When S3 Se1 Sn1 Zr1 in Pm, no. 6 is calculated with rev-vdW-DF2, the calculated E_g is 0.0 eV.
When rhombohedral LaAlO3 is calculated with rSCAN, the calculated E_g is 4.5 eV. When it is measured, the band gap is 5.6 eV (single crystal, optical measurement).
When a (001)-oriented surface of Nb2 Ta1 W8 in C2/m, no. 12 (film thickness 13.7 Å) is calculated with DFT-HSE06, the calculated E_g is 0.0 eV.
We ran DFT-r2SCAN on a (110)-oriented surface of Cr1 Ge1 O4 in I41md, no. 109 (film thickness 6.6 Å) and found that its calculated E_g is 0.0 eV.
When a (110) thin film of Cu1 Mg1 Pd2 (≈11 Å thick, Cu → Mn substitution at the outermost Cu sites) is calculated with WC, the calculated E_g is 0.0 eV.
When In7 Mg2 in P-31m, no. 162 is calculated with DFT-PBEsol, the calculated E_g is 0.0 eV.
We ran SCAN on Cd1 Cs1 F5 K2 in Immm, no. 71 and found that its calculated E_g is 5.0 eV.
When Cr1 Fe2 Pd8 in C2/m, no. 12 is calculated with DFT-HSE06 (remark: not the ground state), the calculated E_g is 0.0 eV.